crystal; symmetry; system; observed; functional; remark; result
Sc4GaAl3N8; Cm; neutral H interstitial, 32-atom cell; -; HSE; -; "calculated widest gap near the Fermi level 3.167 eV; calculated gap between filled and empty levels 0.000 eV"
CoCs₃H₆; Fm-3m, cubic; (110) surface plane, 6.2 Å thick layer; -; r²SCAN; -; surface energy 0.28 J/m²
TlMo2O2Cl7; P-1; neutral Mo interstitial, 24-atom cell; -; WC; doubtful: the moment doesn't fit the electron count, so bands are partly filled on this k-mesh; "net spin moment of the cell 4.271 μB; largest spin moment on one atom 1.931 μB"
Ti2AlC MAX phase; P63/mmc; W substituting for Al, 1 in 8; -; HSE; -; substitution energy 2.97 eV
Sc2Ga3AlN6; Cmmm; (010) surface, 6.4 Å film; -; HSE; -; calculated smallest direct gap 1.143 eV
Ga₂Mn₂Si; P-3m1, trigonal; -; -; HSE; doubtful: it includes the strain energy of another functional's geometry; formation energy 0.13 eV per atom
Fe₂S₂Tl; I4/mmm, tetragonal; manganese-on-iron substitution (Mn_{Fe}), 1 in every 10 substituted; -; GGA-PBEsol; -; substitution energy -0.06 eV
Ba2Au4Ga3Sb; C222; La substituting for Ba, 1 in 6; -; PET-MAD-S 1.6 (machine-learned potential); -; substitution energy -0.19 eV
O₃PbSn; R3c, rhombohedral; -; O3PbSn (Fd-3m): volume 15.39 Å³/atom (diffraction); HSE; -; volume 13.6 Å³ per atom
AgRh₂Sn₄; R-3m, rhombohedral; (10-11) surface plane, 10.9 Å thick layer; -; r²SCAN; -; density of states within about 0.2 eV of the Fermi level 0.611 states/eV per atom
AlBP2; Pmn21; (100) surface, 15.5 Å film; -; r²SCAN; -; ionization potential 5.28 eV
thortveitite-type Ge₂O₇Sc₂; C2/m, monoclinic; carbon-on-germanium substitution (C_{Ge}), 1 in every 6 substituted; -; MS0; doubtful: it includes the strain energy of another functional's geometry; substitution energy 3.44 eV
La3In2Ga; P-3m1; (10-10) surface, 4.7 Å film; -; r2SCAN+SOC; -; calculated band gap 0.00 eV
C₅OTi₆; C2/m, monoclinic; (010) surface plane, 13.6 Å thick layer; -; vdW-DF3-opt1; -; density of states within about 0.2 eV of the Fermi level 0.392 states/eV per atom
Y3Ge2Si2; C2/m; -; -; HSE; -; density of states within about 0.2 eV of the Fermi level 0.367 states/eV per atom
BaAl; R-3m; Tl substituting for Al, 1 in 14; -; r²SCAN; -; substitution energy -0.15 eV
AuC₂K; P4/mmm, tetragonal; neutral carbon on the gold site (C_{Au}), cell size N_atoms = 32; -; HSE; doubtful: the run may have ended in a false, metastable or unconverged electronic or spin state; "calculated widest gap near the Fermi level 0.874 eV; calculated gap between filled and empty levels 0.000 eV"
Sr4Te3; R-3m; -; -; r²SCAN; -; "lattice constant a 4.674 Å; lattice constant c 46.04 Å; density 4.194 g/cm³; mean distance to the nearest neighbour 3.333 Å; shortest distance between two atoms 3.328 Å"
AlN₃ScY; P3m1, trigonal; neutral yttrium-site vacancy (V_{Y}) (site 2 of 2), supercell size: 48 atoms, reference: pure elements; -; GGA-PBEsol; -; formation energy 8.07 eV
InSn₃Ti₁₂; Pmmm, orthorhombic; neutral titanium-site vacancy (V_{Ti}) (site 4 of 5), supercell size: 32 atoms, reference: pure elements; -; PET-OMAD-S (machine-learned potential); -; formation energy 1.70 eV
stannite Cu₂GeSe₄Zn; I-42m, tetragonal; indium-on-copper substitution (In_{Cu}), 1 in every 10 substituted; -; PET-OMAD-S (machine-learned potential); -; substitution energy 0.54 eV
MoNbW₂; Fm-3m, cubic; (110) surface plane, 9.0 Å thick layer; -; r2SCAN+SOC; doubtful; density of states within about 0.2 eV of the Fermi level 0.663 states/eV per atom
RbCuCl3; I4/mmm; (100) surface, 13.6 Å film; -; HISS; -; ionization potential 7.04 eV
Pd3Ni; I4/mmm; (100) surface, 3.8 Å film; -; MS1; -; work function 4.81 eV